Simulation summary

PBE gives trigonal LaLuO3 (space group P3m1) (remark: without LO-TO splitting) a highest phonon wavenumber at q = 0 (without LO–TO splitting) of 512 cm^-1. PBEsol gives 4H-SiC (space group P63mc) (+1% uniaxial strain along [0001], other dimensions held) (remark: without LO-TO splitting) a highest phonon wavenumber at q = 0 (without LO–TO splitting) of 894 cm^-1. In the lab, unstrained SiC (3C (zinc blende), F-43m) shows a highest zone-centre phonon of 797.5 cm⁻¹ (292 K, FTIR reflectance). PET-OMat-S+D3(BJ) (machine-learned potential) gives trigonal In3P2As (space group P3m1) ((0001)-plane biaxial strain: +1.5%, cell clamped out of plane) (remark: without LO-TO splitting) a highest phonon wavenumber at q = 0 (without LO–TO splitting) of 310 cm^-1. Stillinger-Weber (force field) predicts that zinc-blende ZnS ((111)-plane biaxial strain: +2%, cell clamped out of plane) (remark: without LO-TO splitting) has a highest phonon wavenumber at q = 0 (without LO–TO splitting) of 457 cm^-1. As measured, unstrained ZnS (F-43m) has a highest zone-centre phonon of 278 cm⁻¹ (at 16 K, by Raman scattering). bond-order (force field) gives trigonal Cd3SeTe2 (space group P3m1) (uniaxially strained by -1.2% along [0001]) (remark: without LO-TO splitting) a highest phonon wavenumber at q = 0 (without LO–TO splitting) of 214 cm^-1. PBEsol predicts that Na3Au (space group Fm-3m) (remark: doubtful; without LO-TO splitting) has a highest phonon wavenumber at q = 0 (without LO–TO splitting) of 171 cm^-1. SevenNet-0 (machine-learned potential) predicts that cubic VZn3 (space group Pm-3m) (remark: without LO-TO splitting) has a highest phonon wavenumber at q = 0 (without LO–TO splitting) of 215 cm^-1. PBE gives rhombohedral Sb3As (space group R-3m) (remark: without LO-TO splitting) a highest phonon wavenumber at q = 0 (without LO–TO splitting) of 177 cm^-1. PET-OMat-S (machine-learned potential) gives orthorhombic CoCu (space group Cmme) (remark: without LO-TO splitting) a highest phonon wavenumber at q = 0 (without LO–TO splitting) of 278 cm^-1. MACE-MPA-0 (machine-learned potential) gives a two-dimensional crystal of NbSSe (in the MoSSe lattice) (remark: without LO-TO splitting) a highest phonon wavenumber at q = 0 (without LO–TO splitting) of 364 cm^-1. PET-OMAD-S (machine-learned potential) predicts that HfTiVN3 (space group P3m1) (remark: without LO-TO splitting) has a highest phonon wavenumber at q = 0 (without LO–TO splitting) of 602 cm^-1. SevenNet-l3i5+D3(BJ) (machine-learned potential) predicts that tetragonal Li2BiF5 (space group I4/m) (remark: without LO-TO splitting) has a highest phonon wavenumber at q = 0 (without LO–TO splitting) of 684 cm^-1.